HfZrO4 (Pc), (010) surface, 15.7 Å film; PBEsol; EA 3.54 eV
tungstic oxide (WO3) (Pm-3m), neutral W self-interstitial, 32-atom supercell; PBE (remark: doubtful: the moment doesn't fit the electron count, so bands are partly filled on this k-mesh); total spin magnetic moment of the cell 3.037 μB; largest local spin magnetic moment μ_spin 1.884 μB
yttrium(III) chloride (YCl3) (P63/m); PBE (remark: doubtful: it relaxed to a cell whose proportions differ from the given one's by over 8%); cell volume per atom 25.8 Å³/atom [measured: YCl3 (C2/m): volume = 31.05 Å³/atom (diffraction)]
germanium (Ge), (001) surface, 10.0-Å-thick slab passivated with hydrogen; PBEsol; ionization energy 4.71 eV
CoNiCu2Al6 (P3m1), neutral Al vacancy (next to 6 Al, 3 Co and 3 Cu), 30-atom cell, μ_i = μ_i(pure element); PET-MAD-S 1.6 (machine-learned potential); defect formation enthalpy ΔH_f 2.96 eV
FeTi2S4 (C2/m); AM05; N(E) within ~0.2 eV of E_F 0.549 states/eV per atom
pyrite-type platinum diphosphide, neutral P vacancy, 24-atom supercell; PBEsol; calculated maximum gap around the Fermi energy 0.438 eV; calculated energy of the lowest unoccupied state relative to the highest occupied state 0.000 eV
Ta4NbC5 (R-3m); PBE; formation enthalpy -0.64 eV/atom
BaCuInH6 (F-43m), (110) surface, d_slab = 10.8 Å; PBEsol; vacuum work function 3.86 eV
TaSiC2 (R3m), (11-20) surface, d_slab = 6.4 Å; optB88-vdW (remark: doubtful: it includes the strain energy of another functional's geometry); surface energy γ 2.05 J m-2
orthorhombic magnesium silicon nitride, (100) surface, d_slab = 5.3 Å; HSE06@PBE; calculated bandgap 3.49 eV [measured: bulk MgSiN2 (Pna21): band gap = 5.6 eV (X-ray emission and absorption)]
dimagnesium silicide (Mg2Si) (Fm-3m), (110) surface, d_slab = 11.2 Å; WC; ionization energy 3.93 eV